DFT results

* Au₂ZnSiS₄ (I4̄2m), at 4 gigapascals: r²SCAN calculated band gap 0.94 eV
* ordered Hf₀.₂₅Zr₀.₇₅O₂ (P4̄m2), uniaxial [110] strain of +2.4%: GGA-PBE electron effective mass 0.86 m_0
* Ag₂Al₃ (P3̄m1): r²SCAN average DOS within approximately ±0.2 eV of the Fermi level 0.260 states/eV per atom
* In3GaSb4 (Cm), -1.5% biaxial strain in the (001) plane, other dimensions held: GGA-PBE mean nearest-neighbour (NN) spacing 2.757 Å, shortest center-to-vertex distance in the Sb coordination polyhedron 2.669 Å, d_max from Sb to its first coordination shell 2.875 Å
* Sc₂Se₂Te, 2D sheet, isotropic in-plane strain of +1.5%: GLLB-SC calculated minimum vertical band gap 2.118 eV
* Sc₃CoC₄ (Immm), +2% (001) biaxial strain: GGA-PBE (remark: doubtful: the k-mesh, or the interpolation on it, may be too coarse) average DOS within approximately ±0.2 eV of the Fermi level 0.407 states/eV per atom
* Si5Ge2Sn3 (R3m), -3% biaxial strain in the (0001) plane: PET-OMAD-S (machine-learned potential) average volume per atom 23.5 Å³/atom
* ordered Hf₀.₂₅Zr₀.₇₅S₂ (C2/m): r²SCAN ρ 4.821 g/cm³, mean nearest-neighbour (NN) spacing 2.607 Å, a 14.99 Å, unit-cell edge length b 4.353 Å, lattice parameter c 7.585 Å, ∠(a, c) of the conventional cell 99.55 deg
* ordered In₀.₅Ga₀.₅Te (P3m1): HSE06@PBE calculated minimum vertical band gap 0.812 eV
* NaLi3H4 (Pmmm), -1.5% biaxial strain in the (100) plane: SevenNet-0+D3(BJ) (machine-learned potential) elastic strain energy 1.478 meV per atom, average of the two in-plane principal stresses (tension taken as positive) -1.858 GPa
* ordered Sc₀.₅In₀.₅N (R3̄m), at 2 gigapascals: GGA-PBE ΔV/V -1.085 %
* NaKZnO2 (I4mm), at 7.5 GPa: GGA-PBEsol calculated band gap 1.92 eV
* WTcO₆ (P4/mmm): GGA-PBEsol ρ 5.870 g/cm³, mean nearest-neighbour (NN) spacing 1.869 Å, a 5.326 Å, lattice parameter c 3.768 Å, avg. NN distance at the W site (6 neighbors) 1.898 Å
* ordered Si₀.₅Sn₀.₅ (Cm), -0.75% (001) biaxial strain: r²SCAN average volume per atom 26.6 Å³/atom
* NaSbSeTe (R3m): GGA-PBEsol ΔEf -0.54 eV atom⁻¹
* ordered NaAuSe₀.₅Te₀.₅ (P4mm): PET-OMat-S (machine-learned potential) (remark: without LO-TO splitting) highest-frequency Γ mode without LO–TO splitting 156 cm-1
* VSi (Cmmm): DFT-LDA average volume per atom 12.3 Å³/atom
* cubic hafnium(IV) oxide (Fm3̄m): HSE06@PBE calculated band gap 5.63 eV; vs experiment: HfO2 (phase not stated): band gap = 5.68 eV
* ordered Bi₂S₁.₅Te₁.₅ (R3m): PBE+D3(BJ) (remark: doubtful: the gap is so narrow that the bands may be inverted) electron effective mass 0.23 m_0
* ZrV₂SSe₅ (P3m1), -2.4% (0001) biaxial strain: PBE+D3(BJ) average DOS within approximately ±0.2 eV of the Fermi level 0.452 states/eV per atom, spin polarisation near the Fermi level 5.02 %, maximum spin magnetic moment on a single atom 0.778 μB, elastic strain energy 7.604 meV per atom, average of the two in-plane principal stresses (tension taken as positive) -2.361 GPa
* defect chalcopyrite CdGa2Te4 (I-4): GGA-PBE hole effective mass (harmonic mean over directions) 0.223 m_0
* β-NaFeO2-type zinc germanium dinitride, sheared by +1.5% between the [001] and [010] axes: SCAN calculated band gap 2.22 eV; vs experiment: unstrained ZnGeN2 (Pna21): band gap = 3.4 eV (direct)
* ilmenite sodium metaantimonate, +1% equibiaxial strain in (0001), other strain components zero: GGA-PBEsol total (electronic + ionic) dielectric constant 8.1
* In₃P₂As (P3m1), +1.5% (0001) biaxial strain: GGA-PBEsol calculated band gap 0.20 eV
* B1 sodium fluoride: PBE+D3 calculated minimum vertical band gap 6.307 eV; vs experiment: band gap = 11.5 eV (approximate value)
* gallium monosulfide (GaS) (R3̄m), uniaxial [11̄00] strain of -3%: PET-MAD-S 1.6+D3(BJ) (machine-learned potential) average volume per atom 21.1 Å³/atom; vs experiment: unstrained GaS (P63/mmc): volume = 21.57 Å³/atom (diffraction)
* ordered Hf₀.₅Ti₀.₅O₂ (P4̄m2), constrained to the HfZrO₄ lattice: GGA-PBEsol lowest zone-center optical phonon frequency (negative if imaginary) -164.9 cm-1, mean clamped-ion dielectric constant 6.853, zero-frequency electronic refractive index (directional average) 2.618, ne − no -0.374; vs experiment: Hf0.5Ti0.5O2 (orthorhombic, Pbcn): refractive index = 2.08 (film, at 550 nm, as deposited, XPS Hf:Ti 0.48:0.52)
* ordered NaTa₀.₅Nb₀.₅O₃ (R3): GLLB-SC calculated band gap 6.91 eV
* CdAu₂Sn (F4̄3m): PET-OMat-S (machine-learned potential) average volume per atom 21.2 Å³/atom
* germanium(II) fluoride (GeF₂) (P2₁2₁2₁): DFT-LDA (remark: doubtful: it includes the strain energy of another functional's geometry) ΔEf -2.22 eV atom⁻¹; vs experiment: formation enthalpy = -157.35 kcal/mol (298 K)
* Cu₂PtWO₆ (R3̄): PET-OMat-S (machine-learned potential) average volume per atom 11.0 Å³/atom
* B1 rubidium iodide, at 4.5 gigapascals: r²SCAN a 6.861 Å, ρ 4.367 g/cm³, mean nearest-neighbour (NN) spacing 3.431 Å, shortest center-to-vertex distance in the Rb coordination polyhedron 3.431 Å, d_max from Rb to its first coordination shell 3.431 Å, ΔV/V -20.42 %; vs experiment: RbI (Fm-3m) at ambient pressure: a = 7.34 Å; RbI (cubic, Fm-3m) at ambient pressure: density = 3.55 g/cm³ (298 K)